Calculated properties

PdCo$_{2}$Ni (space group P3m1, no. 156) / PBEsol / DOS near E$_{F}$ (about ±0.4 eV) 1.067 states/eV per atom / DOS spin polarization near E$_{F}$ -57.67 % / maximum site-projected spin moment 1.776 Bohr magnetons
Zn$_{4}$Ni$_{4}$Co$_{4}$Ti$_{3}$Zr (space group I222, no. 23) / SevenNet-0 (machine-learned potential) (remark: doubtful: it relaxed to a cell whose proportions differ from the given one's by over 8%) / volume per atom 13 Å^3/atom
InPd$_{3}$La$_{2}$Si$_{4}$ (space group P-4m2, no. 115), point defect $\mathrm{Cu_{Pd}}$ (5-fold site), site fraction 1/12 / PBEsol / substitution energy E$_{sub}$ 1.1 eV
Pt$_{5}$CoSc$_{3}$La$_{6}$ (space group Pm, no. 6), middle dopant pair / HSE06 / DOS near E$_{F}$ (about ±0.4 eV) 0.769 states/eV per atom
alpha-As, point defect $\mathrm{Sn_{As}}$, site fraction 1/54 / OFR2 / calculated energy gap between occupied and unoccupied states 0.000 eV
CoRu$_{5}$NbTa$_{3}$ (space group Cm, no. 8) / r2SCAN / formation enthalpy -0.3 eV/atom
GaTi$_{3}$(111) (space group Pm-3m, no. 221), 6.9 Å thick film / LDA / DOS near E$_{F}$ (about ±0.2 eV) 2.027 states/eV per atom
GaBa$_{5}$(110) (space group P4/mmm, no. 123), 5.8 Å thick film / rVV10 / γ$_{surf}$ 0.4 J m-2
CrMo$_{2}$S$_{2}$Se$_{4}$ (space group P3m1, no. 156), point defect $\mathrm{Sb_{Se}}$ (site 2 of 4), site fraction 1/16 / rVV10 (remark: doubtful: the moment doesn't fit the electron count, so bands are partly filled on this k-mesh) / cell spin magnetic moment 0.875 Bohr magnetons / maximum site-projected spin moment 1.533 Bohr magnetons
PtTiSi (space group Pnma, no. 62) / r2SCAN / cell length a 6.351 angstrom / lattice parameter b 3.793 angstrom / c-axis length 7.347 angstrom; vs observed: a = 6.336, b = 3.802, c = 7.337 Å (powder XRD, on the paper's own axes)
AsP$_{3}$Te$_{6}$ (space group Cm, no. 8) / vdW-DF3-opt1 / mixing energy relative to As$_{2}$Te$_{3}$ and P$_{2}$Te$_{3}$ in the R-3m structure 3.177 meV per atom
Ga$_{7}$Te$_{10}$ (space group R32, no. 155) / LDA (remark: doubtful: it includes the strain energy of another functional's geometry) / formation enthalpy -0.3 eV/atom; vs observed: formation enthalpy -958 kJ/mol (relying on a tabulated enthalpy of Ga₂Te₃, at 298 K, by the electromotive force method)
ZrNbSn2Te4Se4 (space group Pm) / rev-vdW-DF2 / formation enthalpy -0.5 eV/atom
Nb<sub>2</sub>WTiO<sub>8</sub> (space group Cmmm, no. 65), (100) surface plane, t<sub>film</sub> = 6.8 Å / HSEsol / workfunction 4.1 eV
MoWTa$_{2}$P$_{4}$ (space group P-6m2, no. 187), point defect $\mathrm{H_{i}}^{0}$, periodic cell with 32 atoms / OFR2 / DOS near E$_{F}$ (about ±0.4 eV) 0.423 states/eV per atom
Ni$_{8}$Pt$_{2}$Fe (space group C2/m, no. 12) / PBEsol / volume per atom 11 Å^3/atom
Zn$_{2}$Au$_{5}$ (space group C2/c, no. 15) / SevenNet-0 (machine-learned potential) / min. optical phonon freq. at Γ (imag. as negative) 21.97 cm⁻¹
InGa3P3Sb (space group Pm), neutral Ga-on-In antisite, 32-atom cell, from the pure elements / LDA (remark: doubtful: it includes the strain energy of another functional's geometry) / formation enthalpy -0.3 eV
In3Se (space group R-3m), (11-20) surface, 7.8 Å film / PBEsol / γ$_{surf}$ 0.4 J m-2
Cu$_{3}$NiLa$_{3}$ (space group C2/m, no. 12) / PBEsol / formation enthalpy -0.2 eV/atom
V2OF4 (space group P-1), neutral F vacancy (3-fold site), 28-atom cell / HSE06 / calculated largest E$_{g}$ near the Fermi energy 1.716 eV / calculated energy gap between occupied and unoccupied states 1.716 eV / cell spin magnetic moment 17 Bohr magnetons / maximum site-projected spin moment 2.273 Bohr magnetons
Sn$_{2}$Sr$_{3}$BaO$_{8}$ (space group Cm, no. 8) / r2SCAN / calculated bandgap energy 3.5 eV
Fe$_{3}$W$_{2}$Si(10-10) (space group P6$_{3}$/mmc, no. 194), 8.1 Å thick film / PBEsol / workfunction 4.8 eV
Al$_{5}$TaTi$_{4}$ (space group P4/mmm, no. 123), point defect $\mathrm{In_{Al}}$ (site 2 of 3), site fraction 1/20 / r2SCAN / DOS near E$_{F}$ (about ±0.4 eV) 0.726 states/eV per atom
CsNO$_{2}$ (space group P3$_{1}$21, no. 152), point defect $\mathrm{Rb_{Cs}}$, site fraction 1/9 / PBE0 / calculated largest E$_{g}$ near the Fermi energy 5.075 eV / calculated energy gap between occupied and unoccupied states 5.075 eV
CdAuKS$_{2}$(010) (space group P2/c, no. 13), 10.7 Å thick film / PBEsol / electron affinity (EA) 2.9 eV
Pb$_{3}$La$_{5}$S (space group P6$_{3}$/mcm, no. 193), point defect $\mathrm{Bi_{Pb}}$, site fraction 1/12 / PET-OMat-S (machine-learned potential) / substitution energy E$_{sub}$ -0.7 eV
HgCdSSe (space group Pmn2$_{1}$, no. 31) / PBEsol / volume per atom 27 Å^3/atom
Sb$_{4}$Se$_{4}$TeS (space group C2/m, no. 12) / LDA (remark: doubtful: it includes the strain energy of another functional's geometry) / formation enthalpy -0.2 eV/atom
SnTaSe$_{2}$ (space group P6$_{3}$/mmc, no. 194), point defect $\mathrm{V_{Ta}}^{0}$, periodic cell with 32 atoms / HSE06 / DOS near E$_{F}$ (about ±0.4 eV) 0.326 states/eV per atom
Sn$_{5}$Ge$_{3}$Si$_{4}$ (space group P1, no. 1) / SOGGA / calculated energy gap between occupied and unoccupied states 0.000 eV
CoNaF$_{3}$(110) (space group Cmcm, no. 63), 8.5 Å thick film / r²SCAN+rVV10 / electron affinity (EA) 3.6 eV